First-principles data

Crystal & Space group & System & Theory & Remark & Result & experimental value \\
\hline
Sr₂SnO₄ & No. 64 & - & HSE06 hybrid DFT & - & calculated E_gap 4.61 eV & optical gap = 4.6 eV (roughly, at an unstated temperature, by optical absorption) \\
YB3C3 & Cmme & - & r2SCAN meta-GGA & - & net magnetic moment μ 0.00 Bohr magnetons per atom & - \\
Cu₃TaTe₄ & No. 215 & - & PBE, of the electrons alone & - & refractive index 3.002; birefringence 0.000 & - \\
FeSe2 & Pa-3 & - & r2SCAN meta-GGA & without LO-TO splitting & highest Γ-point phonon frequency 309 1/cm & - \\
vacancy-ordered double perovskite Cs₂GeCl₆ & No. 225 & - & HSE06 hybrid DFT & - & calculated E_gap 3.74 eV & - \\
SrB₂C₂ & No. 140 & - & r²SCAN+rVV10 & - & net magnetic moment μ 0.00 Bohr magnetons per atom & - \\
Sb2(NH3)O3 & P31m & wavelength: 800 & crystal optics for second-harmonic generation (r²SCAN+rVV10's bands, shifted to HSE06's gap) & - & SHG walk-off angle (best PM direction, 800 nm fundamental) 5.6 deg; Δn(800 nm) 0.174; minimum phase-matchable second-harmonic wavelength λSH 338 nm & - \\
BaNb₄O₆ & No. 123 & - & linear response in r²SCAN & - & electron-phonon coupling constant λ (r2SCAN) 0.26 & - \\